At the MS0 level, the (10-11) surface of Y2N [R-3m] (8.9 Å film) shows a density of states within about 0.2 eV of the Fermi level of 0.871 states/eV per atom.
At the r2SCAN+rVV10 level, a (110)-oriented surface of NiMg<sub>5</sub> [P4/mmm, #123] (t<sub>film</sub> = 4.4 Å) shows a work function of 3.6 eV.
At the r2SCAN level, Al<sub>2</sub>Fe<sub>3</sub>Si<sub>3</sub> [P-1, #2] shows a lattice constant a of 4.561 Å, a lattice constant b of 6.271 Å and a lattice constant c of 7.392 Å. Experiment gives it a = 4.651, b = 6.326, c = 7.499 Å (X-ray diffraction, on the paper's own axes).
According to HSE06, Y substituting for La (next to 4 Ag, 6 La and 4 Zn) in La4AgZn3 [P4/mmm] (1 in 16) has a density of states within about 0.4 eV of the Fermi level of 0.770 states/eV per atom.